According to PBEsol, Bi$_{4}$S$_{5}$Se (P2$_{1}$/m) (remark: doubtful) has a ⟨ε$_{∞}$⟩ of 16.02 and a mean long-wavelength refractive index of 4.003. At the PBE+D3(BJ) level, MoSe$_{2}$Te$_{2}$W (P-6m2) (biaxial ε$_{∥}$ = -0.5%, (0001) plane) (remark: doubtful) shows a ⟨ε$_{∞}$⟩ of 16.74 and a mean long-wavelength refractive index of 4.091. According to RPBE, cristobalite-type boron orthophosphate (uniaxial [110] strain of -0.5%) has a ⟨ε$_{∞}$⟩ of 2.583 and a mean long-wavelength refractive index of 1.607. When unstrained BPO4 (high-cristobalite type, I-4) is measured, the refractive index is 1.597 (at 589 nm, mean index). When unstrained BPO4 (tetragonal I-4) is measured, the electronic permittivity is 2.7 (single crystal, in the basal plane, 300 K, FTIR reflectivity). According to PBEsol, layered lithium cobalt dioxide (R-3m) (+4.5% [0001] uniaxial strain, lateral dimensions fixed) (remark: doubtful) has a ⟨ε$_{∞}$⟩ of 8.680 and a mean long-wavelength refractive index of 2.946. According to PBEsol, AgF$_{6}$InNa$_{2}$ (Fm-3m) (remark: doubtful) has a ⟨ε$_{∞}$⟩ of 2.517 and a mean long-wavelength refractive index of 1.587. At the LDA level, InP (P63mc) (at 10 GPa) (remark: doubtful) shows a ⟨ε$_{∞}$⟩ of 9.910. As measured, InP (F-43m) at ambient pressure has an electronic permittivity of 9.52 (300 K). According to PBE+D3(BJ), rock salt silver monochloride has a ⟨ε$_{∞}$⟩ of 5.138, a mean long-wavelength refractive index of 2.267 and a linear birefringence (e-ray index minus o-ray index) of 0.000. When it is measured, the electronic permittivity is 4 (table mostly at 300 K) and the refractive index is 2.071 (cubic, 293 K). According to PBE+D3(BJ), Be$_{4}$SSe$_{3}$ (P-43m) has a ⟨ε$_{∞}$⟩ of 5.831. At the PBEsol level, cubic SrTiO3 (Pm-3m) (-3.6% biaxial strain in the (110) plane) shows a ⟨ε$_{∞}$⟩ of 6.342. As measured, unstrained SrTiO3 (Pm-3m) has an electronic permittivity of 6.2 (square of refractive index). According to LDA, hafnium zirconate (P-4m2) has a ⟨ε$_{∞}$⟩ of 5.311, a mean long-wavelength refractive index of 2.304 and a linear birefringence (e-ray index minus o-ray index) of -0.112. According to PBE+D3(BJ), 1T-SSeSn (biaxial ε$_{∥}$ = +1.2%, (0001) plane) (remark: doubtful) has a ⟨ε$_{∞}$⟩ of 10.64. According to PBE, InAlN2 (P3m1) (remark: doubtful) has a ⟨ε$_{∞}$⟩ of 6.304 and a mean long-wavelength refractive index of 2.511.